{"compound": "orthorhombic ZnGeN2", "space_group": "Pna21", "system": "(010) surface, 12.8 Å film", "method": "GGA-PBEsol", "mean distance to the nearest neighbour [Å]": 1.881, "distance between the film's outermost nuclei [Å]": 11.61, "shortest distance between two atoms [Å]": 1.778}
{"compound": "tetragonal Sc5PSe4", "space_group": "#87", "method": "PET-OMAD-S (machine-learned potential)", "elastic constant C44 [GPa]": 29.17, "Poisson's ratio (Hill average)": 0.272, "longitudinal speed of sound in a polycrystal [km/s]": 5.568, "transverse speed of sound in a polycrystal [km/s]": 3.117, "elastic Debye temperature [K]": 384.7}
{"compound": "Ba3MnSb2O9", "space_group": "P-3m1", "method": "SCAN+rVV10", "density of states within about 0.4 eV of the Fermi level [states/eV per atom]": 0.101, "spin polarisation near the Fermi level [%]": 81.10, "largest spin moment on one atom [μB]": 4.362, "experiment": "Ba3MnSb2O9 (C2/c): ordered moment = 4.08 μB (for Mn, 2.3 K, powder neutron diffraction)"}
{"compound": "tetragonal Sn2Zr3Sc", "space_group": "#115", "method": "r²SCAN", "density of states within about 0.4 eV of the Fermi level [states/eV per atom]": 0.807}
{"compound": "Zn2Ga", "space_group": "I4/mmm", "system": "neutral Zn vacancy, 27-atom cell, Ga-rich", "method": "SevenNet-0 (machine-learned potential)", "formation energy [eV]": 0.1}
{"compound": "LaYNi4Sn2", "space_group": "P-6m2", "method": "GGA-PBEsol", "elastic constant C33 [GPa]": 96.95, "elastic constant C44 [GPa]": 42.09, "Poisson's ratio (Hill average)": 0.302, "longitudinal speed of sound in a polycrystal [km/s]": 4.305, "transverse speed of sound in a polycrystal [km/s]": 2.292, "elastic Debye temperature [K]": 290.4}
{"compound": "hexagonal Ti4C3Sb", "space_group": "#194", "system": "P_{C} (site 1 of 2), 16.7% P", "method": "r²SCAN", "lattice constant a [Å]": 3.184, "lattice constant c [Å]": 23.90, "mean distance from the doped site to its 6 nearest neighbours [Å]": 2.494, "change in volume per atom [%]": 5.216}
{"compound": "Ti3Al", "space_group": "I4/mmm", "system": "Pb substituting for Al, 1 in 9", "method": "LDA", "remark": "doubtful: it includes the strain energy of another functional's geometry", "substitution energy [eV]": 0.6}
{"compound": "monoclinic AlAg2BS4", "space_group": "#5", "method": "r²SCAN", "hole mass (harmonic mean over directions) [m_e]": 0.913}
{"compound": "rhombohedral MgSrSe2", "space_group": "#166", "method": "r²SCAN+SOC", "volume [Å³ per atom]": 25}
{"compound": "tetragonal CoCuCsS2", "space_group": "#119", "system": "(100)-oriented surface, 7.7 Å film", "method": "r²SCAN", "work function [eV]": 3.7}
{"compound": "rhombohedral In8As3Sb5", "space_group": "#160", "system": "V_{In}^× (site 2 of 8), 48-atom cell", "method": "LDA", "remark": "doubtful: the moment doesn't fit the electron count, so bands are partly filled on this k-mesh", "net spin moment of the cell [μB]": 0.611, "largest spin moment on one atom [μB]": 0.099}